Simulation summary

formula & space group & system & theory & remark & mean atomic volume [Å³/atom] & expt. \\
\hline
alpha-ThSi2-type LaSi2 & I41/amd & - & PBEsol+U & - & 21.0 & - \\
CrMn2Ni & Fm-3m & +2.4% biaxial strain in the (001) plane & DFT (PBEsol) & doubtful & 11.4 & - \\
Cd6BeS7 & R3m & - & DFT (PBEsol) & - & 23.2 & - \\
Al8P4As3Sb & P3m1 & -1.5% uniaxial strain along [11-20] & DFT (PBEsol) & - & 22.1 & - \\
CaLaSe2 & R-3m & - & DFT (PBEsol) & - & 26.2 & - \\
HfAuAg2 & I4/mmm & - & PET-OMat-S (machine-learned potential) & - & 18.3 & - \\
Fe2NiPd & Cmmm & - & MS0 & - & 12.3 & - \\
MnP-type PtGe & Pnma & - & PET-OMAD-S (machine-learned potential) & - & 16.1 & volume 16.14 Å³/atom (diffraction) \\
HfSSe & P3m1 & - & HSE06+D3(BJ) & - & 22.4 & - \\
MnCo2Pb & Fm-3m & - & HSE06 hybrid DFT & doubtful & 16.5 & - \\
Mo2GaC & R3m & - & HSE06 hybrid DFT & - & 13.0 & - \\
ZnSnN2 & R-3m & - & mBEEF & - & 11.2 & - \\
TaNbCu2Si4 & P4mm & - & DFT (PBEsol) & - & 13.7 & - \\
Hf3ZrPd2 & P4mm & - & r2SCAN+rVV10 & - & 19.2 & - \\
L12 AuPd3 & Pm-3m & - & HISS & - & 15.6 & - \\
Ir4As4Se3S & R3 & - & PET-OMAD-S (machine-learned potential) & - & 17.2 & - \\
SrGaP & P4/nmm & - & PBEsol+D3(BJ) & - & 25.0 & - \\
Pb4Se2STe & Cm & +2% uniaxial strain along [001] & r2SCAN meta-GGA & - & 30.4 & - \\
Hf3IrAl3Si2 & P-62m & - & DFT (PBEsol) & - & 16.3 & - \\
NbO & Pm-3m & +1% uniaxial strain along [111] & N12 & - & 12.2 & unstrained NbO (Pm-3m): volume 12.44 Å³/atom (diffraction) \\
Ba3SiSe5 & I4/mcm & - & MACE-MPA-0 (machine-learned potential) & - & 31.0 & - \\
AuCu4Sb & F-43m & - & HSE06 hybrid DFT & - & 14.7 & - \\
Au3Cu2In & P-6m2 & - & AM05 & - & 16.0 & - \\
ScGeS & P4/nmm & - & r2SCAN meta-GGA & - & 18.2 & - \\
Lu2Ga2P2SbAs & P2 & - & N12 & - & 22.3 & - \\
Sb2O2S & Pnnm & - & DFT (PBEsol) & - & 16.3 & - \\
NH4At & P-43m & - & PET-MAD-S 1.6 (machine-learned potential) & - & 14.7 & - \\
TiPd7 & Fm-3m & +3% biaxial strain in the (001) plane & EAM (force field) & - & 15.4 & - \\
Mn4Al3Si & P4/mmm & - & PET-OMat-S (machine-learned potential) & - & 12.3 & - \\
Al4BP5 & R3m & - & GFN1-xTB (tight binding) & - & 19.6 & - \\
Cu3Au-type Ni3Sn & - & +0.8% uniaxial strain along [001] & HSE06 hybrid DFT & - & 12.5 & unstrained Ni3Sn (Pm-3m): volume 13.03 Å³/atom (diffraction) \\
CsLiSnCl6 & P312 & - & HSE06 hybrid DFT & - & 32.9 & - \\